Calculated properties

Hf2TiC3 in I4/mmm by PET-MAD-S 1.6 (machine-learned potential) → GH 176.5 GPa, Hill-averaged Young's modulus 417.8 GPa, second-order elastic constant C11 452.6 GPa, second-order elastic constant C12 121.4 GPa, second-order elastic constant C13 87.01 GPa, second-order elastic constant C33 483.8 GPa
CaLaPd₄As₄ in C2/m by SevenNet-l3i5 (machine-learned potential) → GH 11.99 GPa, Hill-averaged Young's modulus 34.51 GPa, ν_VRH 0.439, aggregate compressional wave velocity VP 3.803 km/s, aggregate shear-wave velocity VS 1.255 km/s, Debye temperature from elastic constants 157.4 K
wurtzite AlAs in P6₃mc by PBE+D3(BJ) → GH 39.67 GPa, Hill-averaged Young's modulus 100.6 GPa, E − E(Pa3̄) -117.3 meV atom⁻¹, ν_VRH 0.268, Vickers hardness (empirical model) 5.990 GPa [measured: AlAs (F-43m): shear modulus = 42.4 GPa, Young's modulus = 116 GPa, Poisson's ratio = 0.27; AlAs (zincblende, F-43m): Vickers hardness = 5 GPa]
TaIrAl2 in I-4m2 by MACE-MPA-0 (machine-learned potential) → GH 58.21 GPa, Hill-averaged Young's modulus 159.9 GPa, second-order elastic constant C11 267.2 GPa, second-order elastic constant C12 185.8 GPa, second-order elastic constant C13 183.2 GPa, second-order elastic constant C33 253.9 GPa
Mo₂CoNiSi₂ in R3̄m by PET-OMat-S (machine-learned potential) → GH 27.66 GPa, Hill-averaged Young's modulus 78.92 GPa, second-order elastic constant C11 200.7 GPa, second-order elastic constant C12 176.9 GPa, second-order elastic constant C13 160.8 GPa, second-order elastic constant C33 214.9 GPa
cubic BaTiO3 in Pm-3m, started as Pm-3m by MACE-MPA-0 (machine-learned potential) → GH 104.8 GPa, Hill-averaged Young's modulus 261.5 GPa, second-order elastic constant C11 285.3 GPa, second-order elastic constant C12 115.9 GPa, second-order elastic constant C44 120.9 GPa, ν_VRH 0.247 [measured: Young's modulus = 120 GPa (cubic, ceramic, above Tc), C11 = 214 GPa (cubic), C12 = 140 GPa (cubic), C44 = 108 GPa (cubic, single crystal, paraelectric phase); BaTiO3 (P4mm): shear modulus = 37 GPa (298 K), Poisson's ratio = 0.3 (ceramic, approximate value)]
HfNb3Ge4 in Pmmn by MACE-MPA-0 (machine-learned potential) → GH 48.48 GPa, Hill-averaged Young's modulus 132.0 GPa, ν_VRH 0.361, aggregate compressional wave velocity VP 4.999 km/s, aggregate shear-wave velocity VS 2.329 km/s, Debye temperature from elastic constants 301.5 K
Al6PAs5 in P3m1 by GFN1-xTB (tight binding) → GH 29.32 GPa, Hill-averaged Young's modulus 76.97 GPa, second-order elastic constant C11 115.0 GPa, second-order elastic constant C12 49.38 GPa, second-order elastic constant C13 41.25 GPa, second-order elastic constant C33 122.0 GPa
BN in P-6m2 by vdW-DF-C09 → GH 109.0 GPa, Hill-averaged Young's modulus 267.9 GPa, second-order elastic constant C11 947.1 GPa, second-order elastic constant C12 230.4 GPa, second-order elastic constant C13 -0.55 GPa [measured: BN (cubic (c-BN), F-43m): shear modulus = 405 GPa; BN (hexagonal, P63/mmc): Young's modulus = 85.91 GPa (ceramic, 296 K, hot-pressed, anisotropic, parallel direction)]
Pb in Fd3̄m, at p = 1.5 GPa by PET-OMAD-S (machine-learned potential) → GH 7.06 GPa, Hill-averaged Young's modulus 19.90 GPa, second-order elastic constant C11 41.50 GPa, second-order elastic constant C12 33.58 GPa, second-order elastic constant C44 10.40 GPa, ν_VRH 0.408 [measured: Pb (Fm-3m) at ambient pressure: shear modulus = 5.4 GPa (polycrystal, rolled), Young's modulus = 15.8 GPa, Poisson's ratio = 0.44 (polycrystal, 295 K)]
hexagonal diamond Sn in P6₃/mmc by PBEsol → GH 22.73 GPa, Hill-averaged Young's modulus 57.84 GPa, second-order elastic constant C11 75.72 GPa, second-order elastic constant C12 29.75 GPa, second-order elastic constant C13 20.55 GPa, second-order elastic constant C33 87.95 GPa [measured: Sn (tetragonal, I41/amd): shear modulus = 20.4 GPa (polycrystal); Sn (β (tetragonal), I41/amd): Young's modulus = 44 GPa]
Ba₂ZrSnO₆ in P4/mmm by PBE → GH 89.83 GPa, Hill-averaged Young's modulus 222.8 GPa, second-order elastic constant C11 268.5 GPa, second-order elastic constant C12 77.69 GPa, second-order elastic constant C13 79.57 GPa
ZnSiN2 in R3m by PET-OMAD-S (machine-learned potential) → GH 91.54 GPa, Hill-averaged Young's modulus 235.1 GPa, second-order elastic constant C11 326.3 GPa, second-order elastic constant C12 114.0 GPa, second-order elastic constant C13 97.74 GPa, second-order elastic constant C33 363.1 GPa
InGa2P3 in P3m1 by PET-OMat-S+D3(BJ) (machine-learned potential) → GH 39.82 GPa, Hill-averaged Young's modulus 101.4 GPa, second-order elastic constant C11 133.2 GPa, second-order elastic constant C12 46.38 GPa, second-order elastic constant C13 39.59 GPa, second-order elastic constant C33 152.0 GPa
YInTaNbO₈ in P2 by MACE-MPA-0 (machine-learned potential) → GH 46.18 GPa, Hill-averaged Young's modulus 124.6 GPa, ν_VRH 0.349, aggregate compressional wave velocity VP 5.537 km/s, aggregate shear-wave velocity VS 2.665 km/s, Debye temperature from elastic constants 380.4 K
In₄AlP₃Sb₂ in Cm by PET-OMat-S+D3(BJ) (machine-learned potential) → GH 26.71 GPa, Hill-averaged Young's modulus 68.95 GPa
Ba₃RhSbO₇ in I4mm by MACE-MPA-0 (machine-learned potential) → GH 45.68 GPa, Hill-averaged Young's modulus 118.4 GPa, second-order elastic constant C11 174.9 GPa, second-order elastic constant C12 67.68 GPa, second-order elastic constant C13 69.61 GPa, second-order elastic constant C33 121.1 GPa
half-Heusler LaPtBi in F-43m by r²SCAN → GH 34.79 GPa, Hill-averaged Young's modulus 91.78 GPa, second-order elastic constant C11 148.0 GPa, second-order elastic constant C12 52.73 GPa, second-order elastic constant C44 28.13 GPa, ν_VRH 0.319
Mg₂Zn₃O₅ in I4̄m2 by rigid-ion Morse (force field) → GH 34.59 GPa, Hill-averaged Young's modulus 95.79 GPa, second-order elastic constant C11 207.4 GPa, second-order elastic constant C12 78.47 GPa, second-order elastic constant C13 129.6 GPa, second-order elastic constant C33 156.5 GPa
AlNbC₂ in P6̄m2 by MACE-MPA-0 (machine-learned potential) → GH 72.49 GPa, Hill-averaged Young's modulus 192.4 GPa, second-order elastic constant C11 294.9 GPa, second-order elastic constant C12 184.8 GPa, second-order elastic constant C13 80.99 GPa, second-order elastic constant C33 384.4 GPa
Hg3Zn5Se8 in P3m1 by Stillinger-Weber (force field) → GH 24.03 GPa, Hill-averaged Young's modulus 63.68 GPa, second-order elastic constant C11 103.9 GPa, second-order elastic constant C12 48.11 GPa, second-order elastic constant C13 39.25 GPa, second-order elastic constant C33 88.43 GPa
TaW₂MoC₄ in Amm2 by PET-OMat-S (machine-learned potential) → GH 225.5 GPa, Hill-averaged Young's modulus 554.9 GPa, ν_VRH 0.230, aggregate compressional wave velocity VP 6.938 km/s, aggregate shear-wave velocity VS 4.107 km/s, Debye temperature from elastic constants 613.6 K
MgSiAs2 in Pna21 by PET-MAD-S 1.6 (machine-learned potential) → GH 30.97 GPa, Hill-averaged Young's modulus 79.40 GPa, ν_VRH 0.282, aggregate compressional wave velocity VP 5.352 km/s, aggregate shear-wave velocity VS 2.949 km/s, Debye temperature from elastic constants 341.2 K
B2NP in P-6m2 by LDA → GH 52.42 GPa, Hill-averaged Young's modulus 133.3 GPa, second-order elastic constant C11 483.6 GPa, second-order elastic constant C12 223.1 GPa, second-order elastic constant C13 4.26 GPa